## BiSbS4 (P-6m2)
LDA results
calculated band gap: 0.0 eV

## ordered Mg<sub>0.5</sub>Zn<sub>0.5</sub>O (P3m1), P3m1-type order, 33% pairs of dissimilar atoms
PBE0@PBE results
calculated band gap: 4.2 eV
experiment: Mg0.5Zn0.5O (alloy, P63mc): band gap 4.5 eV (film)

## PbHgSSe (P4/mmm), lattice fixed to that of PbCdSSe
WC results
calculated band gap: 0.0 eV

## layered perovskite Sr2MoO4 (I4/mmm), on the lattice of Sr2SnO4
GGA-PBEsol results
calculated band gap: 0.0 eV
experiment: unstrained Sr2MoO4 (I4/mmm): band gap 0 eV (a metal, no gap)

## diopside (CaMgSi2O6) (C2/c), +2% biaxial strain in the (001) plane
LDA results
calculated band gap: 5.0 eV

## yttrium gallium aluminum nitride YGaAlN<sub>3</sub> (Cm), sheared by +3% between the [001] and [100] axes
GGA-PBEsol results
calculated band gap: 2.2 eV

## PbSiP<sub>2</sub> (P3m1)
HSE06 results
calculated band gap: 0.7 eV

## cubic BaZrO<sub>3</sub>, biaxially strained by +2.4% in the (110) plane, cell otherwise fixed
PBE0@PBE results
calculated band gap: 5.5 eV
experiment: unstrained BaZrO3 (perovskite, Pm-3m): band gap 5.0 eV (powder, optical spectroscopy)

## Ta2WMoSe8 (P3m1), +0.75% uniaxial strain along [11-20]
PBE+D3(BJ) results
calculated band gap: 0.0 eV

## InAlPAs (Pmm2), at p = 2 GPa
GW (G0W0@PBE) results
calculated band gap: 1.6 eV

## tantalum niobium oxide TaNbO<sub>5</sub> (P2/m)
GLLB-SC results
calculated band gap: 5.0 eV

## lead tin iodide Pb<sub>2</sub>SnI<sub>6</sub> (P-3m1), (0001)-plane biaxial strain: +3%
r2SCAN+rVV10 results
calculated band gap: 2.1 eV

## cobalt vanadium selenide CoV<sub>2</sub>Se<sub>4</sub> (C2/m), uniaxial strain ε = -1% along [100]
LDA results
calculated band gap: 0.0 eV

## moganite (SiO<sub>2</sub>), uniaxial strain ε = -1% along [001]
HSE06@PBE results
calculated band gap: 7.8 eV
experiment: unstrained SiO2 (phase not stated): band gap 8.8 eV

## ordered In<sub>0.75</sub>Ga<sub>0.25</sub>P (Pmm2), biaxially strained by +3% in the (001) plane, cell otherwise fixed
r²SCAN results
calculated band gap: 0.9 eV
experiment: In0.75Ga0.25P (P63mc): band gap 1.6 eV (nanostructure, 10 K, photoluminescence assigned to band-to-band emission)

## calcium zirconium tin oxide Ca<sub>2</sub>ZrSnO<sub>6</sub> (I4/m), lattice fixed to that of Ca<sub>2</sub>ZrTiO<sub>6</sub>
PBEsol0 results
calculated band gap: 6.8 eV